Computed values

Compound  Space group  System  Theory  Remark  Volume per atom [A^3/atom]  measured
tetragonal MgSnN₂  I4̄2d  -  DFT-r2SCAN  -  13.9  -
monoclinic V₂TaC₂  C2/c  -  DFT-PBEsol  -  10.9  -
hexagonal Zn₃Ru  P6₃/mmc  -  WC  -  13.2  Zn3Ru (I4/mmm): volume 13.80 Å³/atom (293 K, diffraction)
cubic Cs₂LiGaCl₆  Fm3̄m  1 GPa  DFT-r2SCAN  -  25.2  -
SnGeHgO2Cl2  Cm  -  DFT-PBEsol  doubtful  20.1  -
orthorhombic Nb₄Mo₃Pt  Pmmm  -  DFT-PBEsol  -  16.3  -
triclinic Zn₂SnSiBiAs₃  P1  -  BEEF-vdW  -  26.9  -
tetragonal TiTa₂Nb₃  P4/mmm  +3% axial strain in the [110] direction  DFT-HSE06  -  17.9  -
CdZn3S4  R3m  at 6 GPa  PET-MAD-S 1.6 (machine-learned potential)  -  19.5  -
Sr3CaCl8  Pm-3m  -  DFT-PBEsol  -  26.7  -
V3C2N  C2/m  -  HSE03  -  8.6  -
tetragonal NiAu₂  I4/mmm  -  DFT-HSE06  -  15.1  -
Cd4ZnS3Te2  R3m  -  DFT (LDA)  -  26.6  -
stannite Cu2ZnGeSe4  I-42m  -1.2% uniaxial strain along [100]  DFT-PBEsol  -  21.3  unstrained Cu2ZnGeSe4 (I-42m): volume 21.73 Å³/atom (diffraction)
rhombohedral Mg₂Cd₅S₇  R3m  -  MACE-MPA-0 (machine-learned potential)  -  25.4  -
orthorhombic TiAuZnGa  Pmmm  -  DFT-PBEsol  -  15.3  -
tetragonal FeRh₃Al₂  P4/mmm  -  optPBE-vdW  -  13.6  -
trigonal CaMg₂Bi₂  P3̄m1  0.5 GPa  DFT-PBEsol  -  29.1  CaMg2Bi2 (P-3m1) at ambient pressure: volume 29.57 Å³/atom (173 K, diffraction)
trigonal HfSeTe  P3m1  -  vdW-DF3-opt1  -  26.9  -
tetragonal TiIrCoGe  I4̄m2  -  DFT-r2SCAN  -  13.3  -
W4Rh  R-3m  -  optB86b-vdW  -  15.6  -
InN  F-43m  +1.2% uniaxial strain along [111]  MS0  -  15.8  unstrained InN (P63mc): volume 15.39 Å³/atom (diffraction)
Ti2VCu  P42/mmc  -  OFR2  -  14.2  -
Au4Al3  I4/mmm  -  BEEF-vdW  -  17.3  -
hexagonal Cd₂MnS₃  P6₃mc  -  DFT-HSE06  not the ground state  24.6  -
monoclinic CaGe₄O₉  C2  biaxial ε_∥ = -1%, (010) plane  DFT-r2SCAN  -  12.0  -
monoclinic SrPb₅Te₆  C2/m  1.5 GPa  DFT-HSE06  -  34.0  -
tetragonal BaAg₂Br₈  I422  -  DFT-PBEsol  -  31.1  -
ZrSe3  P21/m  -1% uniaxial strain along [010]  rVV10  -  24.7  unstrained ZrSe3 (P21/m): volume 23.74 Å³/atom (diffraction)
In2SeCl4  I4/mmm  -  DFT-PBEsol  -  29.3  -
monoclinic Mg₂PbSeS₂  C2/m  -  DFT-PBEsol  -  21.0  -
tetragonal MoRuHg  I4mm  -  OFR2  -  16.5  -